Calculated properties

Compound  Space group  System  Functional  Remark  Result  expt.
LaAu<sub>2</sub>Sn<sub>2</sub>  #11  -  r2SCAN meta-GGA  without LO-TO splitting  ω<sub>max</sub>(Γ) 180 cm-1  -
CaAl<sub>2</sub>O<sub>4</sub>  #11  (001) biaxial strain, ε<sub>∥</sub> = +1.6%, ε<sub>⊥</sub> = 0  HSE06+BSE  -  refractive index at 589 nm including excitonic effects 1.847  unstrained CaAl2O4 (P21/c): refractive index = 1.643 (at 589 nm)
W<sub>3</sub>MoC<sub>4</sub>  #187  -  PET-OMat-S (machine-learned potential)  -  frequency of the lowest Γ-point optical mode (negative values denote imaginary frequencies) 109.8 cm-1  -
Na3MnH6  R-3  -  DFT (PBEsol)  -  net magnetization 0.20 μ_B/atom  -
Si<sub>2</sub>CN<sub>4</sub>  #41  sheared by +1.5% between the [001] and [100] axes  DFT (PBEsol)  without LO-TO splitting  ω<sub>max</sub>(Γ) 2307 cm-1  -
ZnCdAl<sub>2</sub>Cl<sub>8</sub>  #1  -  rVV10  -  mean atomic volume 26.1 Å^3/atom  -
Sc6RhP2  P-62m  -  r2SCAN meta-GGA  -  density of states within about 0.2 eV of the Fermi energy 1.262 states/eV per atom  -
BaZnGe  #187  -  r2SCAN meta-GGA  -  crystal density 5.546 g/cm³; mean nearest-neighbor separation 2.872 Å; a 4.400 Å; length of lattice vector c 4.918 Å; mean distance d<sub>avg</sub> of the 3 nearest atoms from the Zn site 2.540 Å  -
CsPdCl3  C2/m  -  SevenNet-0 (machine-learned potential)  doubtful: it relaxed to a cell whose proportions differ from the given one's by over 8%  frequency of the lowest Γ-point optical mode (negative values denote imaginary frequencies) 16.50 cm-1  -
RbNaO<sub>6</sub>  #12  -  DFT (PBEsol)  -  density of states within about 0.2 eV of the Fermi energy 1.489 states/eV per atom  -
Hg<sub>2</sub>MnZnS<sub>2</sub>Se<sub>2</sub>  #1  -  HSE06 hybrid DFT  -  theoretical VBM–CBM gap 1.39 eV  -
BaAl2Se4  Cccm  -  DFT (PBEsol)  -  mean clamped-ion dielectric constant 5.468; isotropically averaged refractive index n(λ → ∞) 2.338  -
Ta<sub>4</sub>WMoRu<sub>2</sub>  #38  -  vdW-DF3-opt1  -  density of states within about 0.2 eV of the Fermi energy 0.349 states/eV per atom  -
NbMo<sub>7</sub>  #229  -  r²SCAN+SOC  -  mean atomic volume 15.9 Å^3/atom  -
CoGe  Pnma  -1% biaxial strain in the (010) plane  r²SCAN+rVV10+SOC  -  mean atomic volume 12.7 Å^3/atom  -
SrRh2B2N  I4/mmm  at 5 GPa  r2SCAN meta-GGA  without LO-TO splitting  ω<sub>max</sub>(Γ) 1204 cm-1  -
Hf<sub>3</sub>NbCN<sub>3</sub>  #47  -  DFT (PBEsol)  -  density of states within about 0.2 eV of the Fermi energy 0.305 states/eV per atom; VRH shear modulus G 180.7 GPa; polycrystalline Young's modulus (Hill) 447.5 GPa; Poisson's ratio (Hill) 0.238; longitudinal sound velocity v<sub>l</sub> (polycrystalline) 6.503 km/s; transverse wave speed c<sub>T</sub> in a polycrystalline solid 3.811 km/s  -
ScRhNiIn  #216  -  mBEEF  -  E<sub>form</sub> -0.67 eV per atom  -
V2Ag2C  R-3m  -  optB86b-vdW  -  density of states within about 0.2 eV of the Fermi energy 0.751 states/eV per atom  -
BaCuSn  #129  -  WC  doubtful: it includes the strain energy of another functional's geometry  E<sub>form</sub> -0.42 eV per atom  -
CsGaSe<sub>2</sub>-mC16  #15  constrained to the CsAlSe<sub>2</sub> lattice  r2SCAN meta-GGA  -  frequency of the lowest Γ-point optical mode (negative values denote imaginary frequencies) 29.92 cm-1; mean clamped-ion dielectric constant 3.973; isotropically averaged refractive index n(λ → ∞) 1.993  -
Ti<sub>5</sub>Ir  #123  -  r2SCAN meta-GGA  -  bulk resistivity at room temperature 65.3 μΩ·cm  -
AlGa<sub>3</sub>Sb<sub>4</sub>  #215  -  HSE06 hybrid DFT  -  theoretical VBM–CBM gap 1.07 eV  -
akimotoite (MgSiO<sub>3</sub>)  -  -  rigid-ion Morse (force field)  -  mean atomic volume 9.3 Å^3/atom  volume = 8.75 Å³/atom (diffraction)